Calculated properties

WSi3C4 [P3m1, no. 156] was studied in SCAN (remark: doubtful: the average over energy may be far from the value at the Fermi level itself, and can even change the other way), where its density of states within about 0.4 eV of the Fermi level equals 0.180 states/eV per atom. Ru6LaLuSi4 [P6/mmm, no. 191] (1.5 GPa) was studied in PW91, where its density of states within about 0.4 eV of the Fermi level equals 0.805 states/eV per atom. Ni5Pt4Fe3 [Amm2, no. 38] was studied in PBEsol (remark: doubtful: the average over energy may be far from the value at the Fermi level itself, and can even change the other way), where its density of states within about 0.4 eV of the Fermi level equals 0.948 states/eV per atom. HfTa3O8 [P4/mmm] was studied in rSCAN (remark: doubtful), where its density of states within about 0.4 eV of the Fermi level equals 0.748 states/eV per atom. Au2Nb3S6Te [P-62m] was studied in WC, where its density of states within about 0.4 eV of the Fermi level equals 0.377 states/eV per atom. TaSi5C6 [R3] was studied in PBE (remark: doubtful), where its density of states within about 0.4 eV of the Fermi level equals 0.221 states/eV per atom. Within PBE+D3(BJ), InCuI4 [P-3m1, no. 164] (biaxial ε_∥ = -1.2%, (0001) plane) (remark: doubtful) is found to have a density of states within about 0.4 eV of the Fermi level of 0.764 states/eV per atom. RuCuAl12 [Amm2] (at 10 GPa) was studied in LDA, where its density of states within about 0.4 eV of the Fermi level equals 0.386 states/eV per atom. NbHf3O8 [Amm2, no. 38] was studied in SCAN (remark: doubtful: a missing or small moment may come from starting with too little spin, or none), where its density of states within about 0.4 eV of the Fermi level equals 0.336 states/eV per atom. Within r2SCAN, Al2Ga4N3As3 [P3m1, no. 156] is found to have a density of states within about 0.4 eV of the Fermi level of 0.059 states/eV per atom. Within PBE, Sn3MoS8 [R-3m, no. 166] (biaxial ε_∥ = -1.2%, (0001) plane) is found to have a density of states within about 0.4 eV of the Fermi level of 0.484 states/eV per atom, an energy relative to the unstrained cell of 1.690 meV/atom and a mean in-plane stress, positive in tension of -0.855 GPa. Bi3Eu [P4/mmm, no. 123] (biaxial ε_∥ = +0.75%, (001) plane) was studied in AM05+U, where its density of states within about 0.4 eV of the Fermi level equals 0.538 states/eV per atom and its largest spin moment on one atom equals 6.767 μB. ReW3S8 [Pmm2, no. 25] (uniaxial strain ε = +2.4% along [001]) was studied in r²SCAN+D3(BJ)-ATM, where its density of states within about 0.4 eV of the Fermi level equals 0.205 states/eV per atom, its energy relative to the unstrained cell equals 6.117 meV/atom and its uniaxial stress, positive in tension equals 4.437 GPa. Within PBE, Zr2Hf4CS5 [Cm, no. 8] is found to have a density of states within about 0.4 eV of the Fermi level of 0.407 states/eV per atom. Within r2SCAN, K3W4S12 [Im-3m] (at 8 GPa) is found to have a density of states within about 0.4 eV of the Fermi level of 0.358 states/eV per atom. VTi3O8 [P-4m2, no. 115] was studied in PBEsol (remark: doubtful), where its density of states within about 0.4 eV of the Fermi level equals 0.245 states/eV per atom and its spin polarisation near the Fermi level equals 84.22 %. Within LDA, rutile VO2 (AFM, alternating (001) planes) is found to have a density of states within about 0.4 eV of the Fermi level of 0.783 states/eV per atom and a largest spin moment on one atom of 0.000 μB. ordered PtTe0.5Se1.5 [P2/m, no. 10] (biaxial ε_∥ = +2%, (001) plane) was studied in r²SCAN+D3(BJ) (remark: doubtful), where its density of states within about 0.4 eV of the Fermi level equals 0.248 states/eV per atom. PbTe [Pm-3m, no. 221] was studied in PBEsol, where its density of states within about 0.4 eV of the Fermi level equals 0.560 states/eV per atom and its energy relative to the rocksalt structure equals 186.7 meV/atom. Mo3VS5Se3 [P3m1] was studied in optB86b-vdW, where its density of states within about 0.4 eV of the Fermi level equals 0.169 states/eV per atom, its spin polarisation near the Fermi level equals -16.33 % and its largest spin moment on one atom equals 0.680 μB. Pb3Eu [P4/mmm, no. 123] was studied in PBEsol, where its density of states within about 0.4 eV of the Fermi level equals 1.055 states/eV per atom and its largest spin moment on one atom equals 6.565 μB. CuAg2O3 [C2/c, no. 15] (+4.5% [100] uniaxial strain, lateral dimensions fixed) was studied in PBEsol, where its density of states within about 0.4 eV of the Fermi level equals 0.522 states/eV per atom, its energy relative to the unstrained cell equals 16.51 meV/atom and its uniaxial stress, positive in tension equals 9.088 GPa. TaRuS4 [P21/c] (at 5 GPa) was studied in WC, where its density of states within about 0.4 eV of the Fermi level equals 0.481 states/eV per atom. Within r2SCAN, SnMn3O [P-4m2, no. 115] is found to have a density of states within about 0.4 eV of the Fermi level of 0.362 states/eV per atom and a largest spin moment on one atom of 4.110 μB. MnCuSb [I-4m2, no. 119] (biaxial ε_∥ = +1%, (100) plane) was studied in rev-vdW-DF2 (remark: doubtful: the average over energy may be far from the value at the Fermi level itself, and can even change the other way), where its density of states within about 0.4 eV of the Fermi level equals 0.422 states/eV per atom. Within LDA, ZrTa7Si8 [Pmmm] is found to have a density of states within about 0.4 eV of the Fermi level of 0.439 states/eV per atom. NbSi5C6 [P3m1] (-1.6% biaxial strain in the (0001) plane) was studied in PBEsol, where its density of states within about 0.4 eV of the Fermi level equals 0.205 states/eV per atom, its energy relative to the unstrained cell equals 10.45 meV/atom and its mean in-plane stress, positive in tension equals -9.014 GPa. MoW2NbSi8 [P2/m, no. 10] (biaxial ε_∥ = +1%, (010) plane) was studied in PBE+SOC, where its density of states within about 0.4 eV of the Fermi level equals 0.214 states/eV per atom. VWS4 [P21/c] (at 5 GPa) was studied in PBE, where its density of states within about 0.4 eV of the Fermi level equals 0.659 states/eV per atom, its spin polarisation near the Fermi level equals 52.09 % and its largest spin moment on one atom equals 1.873 μB. Within rev-vdW-DF2, Hf4Co7Ge6 [Im-3m] (-1.5% biaxial strain in the (110) plane) is found to have a density of states within about 0.4 eV of the Fermi level of 0.468 states/eV per atom. ferberite (WFeO4) (+1.5% shear deformation between [100] and [010]) was studied in PBEsol, where its density of states within about 0.4 eV of the Fermi level equals 0.465 states/eV per atom, its spin polarisation near the Fermi level equals -99.55 %, its largest spin moment on one atom equals 3.541 μB, its energy relative to the unstrained cell equals 0.367 meV/atom and its shear stress equals 0.770 GPa. Experiment gives unstrained WFeO4 (P2/c) an ordered moment of 4.75 μB (for Fe, 30 K, neutron powder diffraction). Within PW91, ZrTa2CN2 [Cm, no. 8] is found to have a density of states within about 0.4 eV of the Fermi level of 0.415 states/eV per atom.